DFT results

Crystal & Symmetry & System & measured & Theory & Result \\
\hline
MoPt$_6$Ni$_5$ & - & slab cut parallel to the (001) plane, about 11 Å thick ({110} on the underlying tetragonal axes), with Pd for the outermost Ni & - & DFT-PBEsol & density of states within about 0.2 eV of the Fermi energy 1.150 states/eV per atom; spin polarisation of the electronic states near the Fermi level -29.32 %; largest on-site spin moment 0.505 μ_B \\
rhombohedral Li$_2$BaCd$_2$Ge$_2$ & R-3m & - & a = 4.593, c = 26.119 Å (single crystal, 200 K, single-crystal X-ray diffraction) & DFT-r2SCAN & a-axis lattice constant 4.597 Å; cell parameter along the c axis 26.25 Å \\